Computed values

## Ir4Ni4Pd (No. 139)
r2SCAN+rVV10 results
computed band gap: 0.0 eV

## NbReS2Te2 (Imm2), (110) surface, 15.3 Å film
DFT-HSE06 results
computed band gap: 0.0 eV

## Ge2BiSb3Te8 (No. 6)
DFT-HSE06 results
computed band gap: 0.7 eV

## PdZrMoSe6 (No. 8), two-dimensional crystal, 1L
HSE06+D3(BJ) results
computed band gap: 0.0 eV

## monoclinic V6C5 (110) (No. 12), d_slab = 12.5 Å
DFT-PBEsol results
computed band gap: 0.0 eV
measured: bulk V6C5 (phase not stated): band gap 0 eV (metallic, no gap)

## Sb6STe8 (Cm), sheet, 2 layers
HSE06+D3 results
computed band gap: 0.8 eV

## Sr4PoS3 (No. 221)
DFT-HSE06 results
computed band gap: 3.0 eV

## TiCoAl (001) (No. 63), d_slab = 8.0 Å
DFT-PBEsol results
computed band gap: 0.0 eV

## ω-Ta
vdW-DF2 results
computed band gap: 0.0 eV
measured: Ta (Im-3m): band gap 0 eV (a metal, no gap)

## Ni8Zn3Hg3Ge2 (Amm2)
DFT (LDA) results
computed band gap: 0.0 eV

## Ta6Mo (R-3), (10-10) surface, 10.5 Å film
DFT-HSE06 results
computed band gap: 0.0 eV

## ordered Mg0.75Zn0.25O (No. 65)
DFT-HSE06 results
computed band gap: 5.2 eV

## Cu3SeSCl2 (No. 5)
DFT-PBEsol results
computed band gap: 0.0 eV

## Cs2AgNbS4 (Fddd), (010) surface, 14.1 Å film
HISS+SOC results
computed band gap: 3.1 eV

## Pd2Au2Ag3 (No. 12)
HISS results
computed band gap: 0.0 eV

## ScPdAu4 (010) (No. 12), d_slab = 17.3 Å
HSE12s results
computed band gap: 0.0 eV